DFT results

A neutral nitrogen-site vacancy (V_{N}) (site 5 of 6) in Nb3TiZr2N6 in P3m1 (48-atom cell) was studied in r²SCAN, where its average outward breathing displacement of the defect's nearest neighbours equals 0.013 angstrom and its max. displacement of host atoms equals 0.118 angstrom. Within r2SCAN+rVV10, the (100) surface of FeSbSe in P21/c (11.3 Å film) (remark: doubtful: it includes the strain energy of another functional's geometry) is found to have a surface energy per unit area of 1.27 J/m^2. Rh5ZrSc4 in P4/mmm was studied in r²SCAN, where its a-axis length equals 3.194 angstrom, its lattice constant c equals 16.49 angstrom, its calculated density equals 7.758 g/cm3, its average nearest-neighbor distance ⟨dNN⟩ equals 2.787 angstrom and its minimum nearest-neighbour distance equals 2.773 angstrom. Within WC, FeCo2Si in Pm-3m is found to have a density of states within about 0.4 eV of the Fermi energy of 0.823 states/eV per atom, a spin polarization near the Fermi level of -53.84 % and a largest atomic spin magnetic moment of 2.832 μ_B. In experiments on FeCo2Si (L2_1 full Heusler, Fm-3m), the ordered moment is 2.6 μB (for Fe, 300 K, XMCD at L2).